{"compound": "CuRhSe2", "space_group": "#160", "method": "r²SCAN", "K0 [GPa]": 102}
{"compound": "CuHgReO4", "space_group": "#216", "method": "r²SCAN", "mass per unit volume [g cm⁻³]": 5.51, "E_compound − E_competing phases [meV per atom]": 44, "E_coh [eV/atom]": 4.51}
{"compound": "zhangpeishanite (barium fluorochloride)", "method": "r2SCAN+rVV10", "E_form [eV/atom]": -3.7}
{"compound": "Mn3Si2", "space_group": "I4/mmm", "method": "r²SCAN", "net magnetization [μB per atom]": 1.7}
{"compound": "TlCuFe2O4", "space_group": "#42", "method": "r2SCAN+rVV10", "calculated VBM–CBM gap [eV]": 1.7}
{"compound": "Cu3MnFeS4", "space_group": "I-42m", "method": "r²SCAN", "net magnetization [μB per atom]": 0.5}
{"compound": "LiMg2MnO4", "space_group": "#15", "method": "r2SCAN+U", "E_form [eV/atom]": -2.5}
{"compound": "C15 TaCo2", "space_group": "Fd-3m", "method": "r²SCAN", "net magnetization [μB per atom]": 1.0}
{"compound": "Ni5Ta2S10", "space_group": "#10", "method": "GGA-PBE", "mass per unit volume [g cm⁻³]": 4.52, "E_compound − E_competing phases [meV per atom]": 112, "E_coh [eV/atom]": 4.71, "electronic DOS g(EF) [per eV per atom]": 0.37}
{"compound": "Cs4NiO5", "space_group": "P-1", "method": "r2SCAN+U", "E_form [eV/atom]": -1.2}
{"compound": "NiCr2S2Cl4", "space_group": "#2", "method": "r²SCAN", "remark": "the magnetic order is undecided", "maximum magnetic moment on an individual atom [μ_B]": 2.73, "magnetization [T]": 0.25, "min(E_non-FM) − EFM [meV per magnetic atom]": -42}
{"compound": "FeCrO3", "space_group": "#62", "method": "r²SCAN", "mass per unit volume [g cm⁻³]": 4.86, "E_compound − E_competing phases [meV per atom]": 24, "E_coh [eV/atom]": 5.37, "lab value": "FeCrO3 (R-3c): density = 5 g/cm³"}
{"compound": "Li2ThSe3", "space_group": "#148", "method": "rev-vdW-DF2", "volume [Å^3/atom]": 24}
{"compound": "CoAsP2", "space_group": "#71", "method": "r2SCAN+rVV10", "net magnetization [μB per atom]": 0.0}
{"compound": "MnReO4", "space_group": "#2", "method": "r2SCAN+U", "mass per unit volume [g cm⁻³]": 7.40}
{"compound": "SnBiAsTe", "space_group": "#160", "method": "r2SCAN+rVV10", "volume [Å^3/atom]": 29}
{"compound": "RbFeTi3O8", "space_group": "Cm", "method": "r2SCAN+U", "E_form [eV/atom]": -2.9}
{"compound": "LiMn2AgN", "space_group": "#123", "method": "r²SCAN", "maximum magnetic moment on an individual atom [μ_B]": 3.32, "magnetization [T]": 0.00, "magnitude of the spin polarization at the Fermi level [%]": 0.0, "min(E_non-FM) − EFM [meV per magnetic atom]": -156.9}
{"compound": "RbNa2BO3", "space_group": "#59", "method": "r²SCAN", "volume [Å^3/atom]": 15, "lab value": "volume = 13.81 Å³/atom (diffraction)"}
{"compound": "W7Co6", "space_group": "R-3m", "method": "GGA-PBE", "mass per unit volume [g cm⁻³]": 15.77, "E_compound − E_competing phases [meV per atom]": 5, "E_coh [eV/atom]": 6.89, "electronic DOS g(EF) [per eV per atom]": 0.94}
{"compound": "BaHgSe2", "space_group": "#38", "system": "gap: HSE06, wavelength: 589, thickness: 500", "method": "r2SCAN+rVV10 with independent particles and HSE06's gap, at long wavelengths", "zero-frequency IPA refractive index n(0)": 2.64, "Δn(ω→0) in the IPA": 0.121}
{"compound": "RbNiPdF5", "space_group": "#38", "system": "transition: Néel", "method": "PBE force theorem", "Curie–Weiss temperature from the magnetic force theorem [K]": -487, "energy width of the spin-wave dispersion within the force-theorem approach [meV]": 361, "force-theorem magnon velocity [km/s]": 99.3}
{"compound": "Bi6Mg3Te2Br8", "space_group": "#2", "method": "r²SCAN", "calculated VBM–CBM gap [eV]": 1.0}
{"compound": "MgNi2O3", "space_group": "I4/mmm", "method": "r²SCAN", "E_form [eV/atom]": -1.8}